| Compound | Space group | System | Theory | Remark | Result | experiment |
|---|---|---|---|---|---|---|
| TaO | Pm-3m | (110) surface, 15.8 Å film | hybrid DFT (HSE06) | - | D(E) averaged from about 0.2 eV below to about 0.2 eV above EF 0.284 states/eV per atom | - |
| O2 Y1 | C2/m, #12 | (010)-oriented surface, 7.4 Å film | hybrid DFT (HSE06) | - | electron affinity χ 1.10 eV | - |
| 6H-BaFeO3 | P63/mmc | Li substituting for Fe (site 2 of 2), 1 in 6 | DFT (r2SCAN) | - | a 5.632 Å; cell length c 13.80 Å; doped-site bond distance d_avg, averaged over the 6 nearest neighbours 2.090 Å; atomic volume change ΔΩ/Ω0 1.196 % | - |
| As3 B1 Ga4 Sb2 | R3m, #160 | (11-20)-oriented surface, 8.0 Å film | hybrid DFT (HSE06) | - | ionization energy 5.10 eV | - |
| Ba1 Ca8 Sr4 | C2/m, #12 | (010)-oriented surface, 8.5 Å film | DFT (PBEsol) | - | surface energy 0.44 J m⁻² | - |
| N1 O2 Ti1 Y1 | I212121, #24 | C_N, 1 in 8 | r2SCAN+D3(BJ)-ATM | - | calculated largest energy gap near the Fermi level 0.591 eV; calculated HOMO-LUMO gap 0.591 eV | - |
| Al1 Cu1 Mn1 Pt1 | - | (110) thin film, about 11 Å thick, with In for the outermost Al | hybrid DFT (HSE06) | - | D(E) averaged from about 0.2 eV below to about 0.2 eV above EF 0.322 states/eV per atom; degree of spin polarisation around EF -15.39 %; maximum atom-resolved spin moment 4.353 μ_B | - |
| Mg2TiO4 | P4122 | Pt substituting for Mg (6-fold site), 1 in 8 | hybrid DFT (HSE06) | - | a 5.961 Å; cell length c 8.614 Å; doped-site bond distance d_avg, averaged over the 6 nearest neighbours 2.264 Å; atomic volume change ΔΩ/Ω0 2.376 % | - |
| Al2 Ge1 O5 | Cmcm, #63 | - | rigid-ion Morse (force field) | doubtful: it relaxed to a cell whose proportions differ from the given one's by over 8% | volume per atom 9.8 Å³/atom | - |
| Ag3 Au1 Se2 | I4132, #214 | Bi_Se, 6.25% Bi | hybrid DFT (HSE06) | - | calculated largest energy gap near the Fermi level 0.490 eV; calculated HOMO-LUMO gap 0.000 eV | undoped Ag3 Au1 Se2 (I4132): band gap 0.9 eV (powder, diffuse reflectance) |
| Zr3Mo3N4 | R32 | Ti substituting for Zr, 1 in 12 | r2SCAN+rVV10+SOC | - | D(E) averaged from about 0.4 eV below to about 0.4 eV above EF 0.484 states/eV per atom | - |
| Cd3 Mg2 S1 Se4 | R3m, #160 | (11-20)-oriented surface, 4.2 Å film | DFT-LDA | - | electron affinity χ 3.64 eV | - |